formula; symmetry; lab value; functional; volume [Å^3/atom]
β-sodium disulfide; -; NaS (R-3m): volume 26.23 Å³/atom (diffraction); PET-MAD-S 1.6 (machine-learned potential); 21.9
ordered TiNiSi₀.₇₅Ge₀.₂₅; Pm, monoclinic; -; SevenNet-l3i5 (machine-learned potential); 13.4